Simulation summary

| Formula | Space group | System | Method | Remark | Result | expt. |
|---|---|---|---|---|---|---|
| CsCl-type FeTi | - | +1.2% biaxial strain parallel to (001) | EAM (force field) | - | minimum optical phonon frequency ω_min at the Γ point (imaginary modes negative) 256.5 cm-1 | - |
| orthorhombic AsIMo | Pnma | +1% biaxial strain parallel to (001) | PBE+D3(BJ) | - | a-axis lattice constant 6.384 angstrom; unit-cell parameter b 3.448 angstrom; unit-cell edge length c 12.26 angstrom; calculated density 7.328 g/cc; average nearest-neighbour interatomic distance 2.623 angstrom; distance from arsenic to the closest atom in its first coordination shell 2.585 angstrom | - |
| LiSrZrNbO6 | F-43m | - | DFT (PBEsol) | - | CBM effective mass 0.47 m0 | - |
| tetragonal ordered Mg0.5Zn0.5Cl2 | I4_1/amd | - | PET-MAD-S 1.6 (machine-learned potential) | - | formation energy from the elements -1.3 eV atom⁻¹ | - |
| tetragonal As4InVZn2 | I-4 | - | DFT (PBE) | - | atomic volume 24 A^3/atom | - |
| rhombohedral Fe4MgNiO8 | R3m | - | WC | - | calculated VBM–CBM gap 0.0 eV | Fe4MgNiO8 (alloy, Fd-3m): band gap = 1.92 eV (nanostructure, UV-visible spectroscopy) |
| tetragonal ordered Hf0.5Zr0.5O2 | I4_1/a | +1.6% strain applied along the [001] axis | DFT (PBE) | - | average transverse strain -0.149 % | - |
| tetragonal InLiTe2 | P-4m2 | - | revPBE | - | hole conductivity effective mass (directional harmonic mean) 0.363 m0; Voigt–Reuss–Hill shear modulus 10.95 GPa; polycrystalline Young's modulus (Hill) 28.38 GPa; elastic stiffness c11 47.64 GPa; elastic stiffness c12 8.82 GPa | - |
| tetragonal CaO6PbZr2 | I-42m | - | SCAN | - | hole conductivity effective mass (directional harmonic mean) 1.356 m0 | - |
| monoclinic CNa2O3 | - | +1.5% biaxial strain parallel to (001), zero out-of-plane strain | DFT (PBEsol) | - | CBM effective mass 0.61 m0 | - |
| hexagonal CuGa2InO4 | P-6m2 | - | MACE-MPA-0 (machine-learned potential) | - | elastic stiffness c44 31.11 GPa; polycrystalline Poisson's ratio ν (Hill average) 0.309; speed of sound (longitudinal, polycrystalline) 5.601 km s⁻¹; v_t (polycrystal) 2.947 km s⁻¹; Debye temperature Θ_D from the average sound velocity 423.6 K | - |
| tetragonal S4SnTi | I-4 | +1.5% strain applied along the [001] axis | GW (G0W0@PBE) | - | calculated smallest valence-to-conduction band gap at the same k-point 2.353 eV | - |
| tetragonal AgAl6Cu | P4/mmm | +1.6% biaxial strain parallel to (001) | WC | - | mean density of states in a window of roughly ±0.2 eV centred on E_F 0.376 states/eV per atom | - |
| TiO2 | Pnma | +1.5% shear strain between [100] and [010] | r2SCAN meta-GGA | - | hole conductivity effective mass (directional harmonic mean) 2.880 m0; total energy per atom referenced to zero strain 0.385 meV/atom; shearing stress 0.370 GPa | unstrained TiO2 (anatase, I41/amd): hole mass = 0.8 m_e |
| trigonal AlO3Y | P3m1 | - | DFT (PBEsol) | - | CBM effective mass 0.38 m0 | - |
| WC-type NV | P-6m2 | - | GFN1-xTB (tight binding) | - | minimum optical phonon frequency ω_min at the Γ point (imaginary modes negative) 384.8 cm-1 | - |
| V2Ni3P2O14 | P-1 | - | PBE+U | - | a-axis lattice constant 4.863 angstrom; unit-cell parameter b 7.629 angstrom; unit-cell edge length c 8.040 angstrom | - |
| Pd2TiNiGe2 | P-6m2 | - | DFT-LDA | - | calculated VBM–CBM gap 0.0 eV | - |
| orthorhombic ordered InP0.4As0.6 | Imm2 | - | r2SCAN meta-GGA | - | a-axis lattice constant 4.263 angstrom; unit-cell parameter b 21.32 angstrom; unit-cell edge length c 6.020 angstrom; calculated density 5.225 g/cc; average nearest-neighbour interatomic distance 2.591 angstrom; distance from indium to the closest atom in its first coordination shell 2.564 angstrom | - |
| monoclinic Ir3SeTe5 | Cm | - | LAK | - | atomic volume 25 A^3/atom | - |
| orthorhombic CoFeNiPd | Pmmm | - | DFT (PBE) | - | total magnetic moment per atom 1.4 μ_B/atom | Fe0.25Co0.25Ni0.25Pd0.25 (alloy, Fm-3m): saturation moment per atom = 1.478 μB (magnetization isotherm at 50 K) |
| shandite-type Pb2Pd3S2 | - | - | DFT (PBE) | - | atomic volume 22 A^3/atom | - |
| wurtzite BP | - | pressurized to 5 GPa | DFT-LDA | - | calculated VBM–CBM gap 0.7 eV | BP (F-43m) at ambient pressure: band gap = 2.0 eV (300 K) |
| trigonal HfN3Zr2 | P-3m1 | +2.25% strain applied along the [0001] axis | DFT (PBEsol) | - | mean density of states in a window of roughly ±0.2 eV centred on E_F 0.312 states/eV per atom | - |
| NaAlSi | P4/nmm | - | PW91 | doubtful | mean density of states in a window of roughly ±0.2 eV centred on E_F 0.130 states/eV per atom | - |
| HfPtS4 | - | isolated sheet, ε_biax = +0.5% in plane | HSE03 | - | calculated VBM–CBM gap 1.5 eV | - |
| tetragonal BiIn2Sb | P4mm | pressurized to 6 GPa | r2SCAN+D3(BJ) | - | atomic volume 26 A^3/atom | - |
| tetragonal AsTa | I4_1md | - | PET-OMAD-S (machine-learned potential) | - | formation energy from the elements -0.6 eV atom⁻¹ | - |
| InGe2SbTe5 | P3m1 | - | PET-OMat-S (machine-learned potential) | doubtful: it includes the strain energy of another functional's geometry | formation energy from the elements -0.1 eV atom⁻¹ | - |
| Sn3S5Se | P3m1 | at 0.5 GPa | HSE06@PBE | - | calculated VBM–CBM gap 1.4 eV | - |
| orthorhombic O3SiZn | Ibam | -1.5% biaxial strain parallel to (001) | DFT (PBE) | - | atomic volume 14 A^3/atom | unstrained O3SiZn (C2/c): volume = 11.05 Å³/atom (diffraction) |
| monoclinic As2Mn3P2W | Pm | +2.4% biaxial strain parallel to (001) | r2SCAN meta-GGA | - | total magnetic moment per atom 0.9 μ_B/atom | - |